Compound & Space group & System & Theory & Volume [Å³/atom] & measured \\
\hline
CuZnS$_2$O$_8$ & C2/m & biaxial ε$_∥$ = +0.75%, (001) plane & DFT (PBEsol) & 11.2 & - \\
C$_6$H$_{22}$Br$_4$N$_2$Sn & P$\bar{1}$ & at 3 GPa & PET-MAD-S 1.6+D3(BJ) (machine-learned potential) & 9.7 & - \\
cubic V$_3$Si & - & -0.75% strain applied along the [111] axis & DFT (PBEsol) & 12.5 & unstrained V3Si (Pm-3n): volume 13.03 Å³/atom (diffraction) \\
ScSiSe$_3$ & R$\bar{3}$ & - & rev-vdW-DF2 & 24.3 & - \\